With r2SCAN, we obtain for CaGaO(BO$_3$) in Ccc2 an atomic volume of 13 Å³/atom. In the lab, it shows a volume of 13.38 Å³/atom (diffraction).

With HSE06, we obtain for Sn$_2$GeTe$_3$ in P3m1 a calculated E$_g$ of 0.5 eV.

Calculations on In$_7$SnO$_{12}$ in R$\bar{3}$ with r2SCAN yield a formation enthalpy of -1.8 eV per atom.

Calculations on the (2-1-12) surface of Pt5Te6 in P-31c with r2SCAN+D4 yield a surface energy σ of 0.5 J/m^2.